DFT results

Ba2SrZr3O9 (space group Cmmm) / DFT-PBEsol / energy of formation -3.40 eV per atom
In₂BSb₃ (space group P-3m1) / DFT-r2SCAN / density of states within about 0.2 eV of the Fermi level 0.413 states/eV per atom
Ti₂PtNiSi₄ (space group Pm), biaxially strained by +0.5% in the (001) plane / DFT (LDA) / volume 14.2 Å³ per atom
A15-type V₃Ge, +1.5% uniaxial strain parallel to [001] / PET-OMat-S (machine-learned potential) / energy relative to the unstrained cell 0.932 meV/atom / uniaxial stress, positive in tension 1.645 GPa
Pb₂FeNbO₆ (space group P4/mmm), biaxially strained by +1% in the (100) plane / SevenNet-0 (machine-learned potential) / volume 13.5 Å³ per atom
Ba3ZrSn2O9 (space group Cmmm) / DFT-PBE / density 6.636 g/cm³ / mean distance to the nearest neighbour 2.261 Å / lattice constant a 5.921 Å / lattice constant b 17.76 Å / lattice constant c 4.210 Å / mean distance from the Sn site to its 6 nearest neighbours 2.094 Å
Pt₂IrNiSi₄ (space group Pm), +3% uniaxial strain parallel to [001] / DFT-PBE / lattice constant a 5.437 Å / lattice constant b 3.465 Å / lattice constant c 6.180 Å / density 10.75 g/cm³ / mean distance to the nearest neighbour 2.405 Å / shortest distance from Ni to its first shell of neighbours 2.383 Å
CdZn7Te8 (space group R3m) / PBE+D4 / calculated smallest direct gap 0.882 eV
L10 PdZn / PET-OMAD-S (machine-learned potential) / shear modulus (Hill average) 58.50 GPa / Young's modulus (Hill average) 155.7 GPa / elastic constant C11 234.6 GPa / elastic constant C12 96.64 GPa / elastic constant C13 134.9 GPa / elastic constant C33 177.1 GPa
NiAl2 (space group Immm) / DFT-r2SCAN (remark: without LO-TO splitting) / top optical phonon 456 cm⁻¹
Cd (space group R-3m) / DFT-PBEsol / elastic constant C44 17.95 GPa
cuprite (Cu₂O), biaxially strained by +1.2% in the (001) plane / DFT-PBEsol / mean electron mass 0.94 electron masses [expt.: unstrained Cu2O (cuprite, Pn-3m): electron mass = 0.99 m_e (polaron mass, uncorrected)]
CsAg2In2As3 (space group P-4m2), +1.5% biaxial strain in the (001) plane / DFT-PBEsol / energy relative to the unstrained cell 1.680 meV/atom / mean in-plane stress, positive in tension 0.681 GPa
Sr₂HfNbO₆ (space group P4/mmm), pressure: 9 GPa / DFT-PBEsol / calculated band gap 0.00 eV
Ba2YNbO6 (space group P4/mmm) / HSEsol / calculated band gap 3.51 eV [expt.: Ba2YNbO6 (Fm-3m): band gap = 3.8 eV (powder, diffuse reflectance)]
AgCuIn₂ (space group Pmm2), pressure: 16 GPa / DFT-r2SCAN / lattice constant a 3.010 Å / lattice constant b 4.257 Å / lattice constant c 5.165 Å / density 10.06 g/cm³ / mean distance to the nearest neighbour 2.731 Å / shortest distance from In to its first shell of neighbours 2.722 Å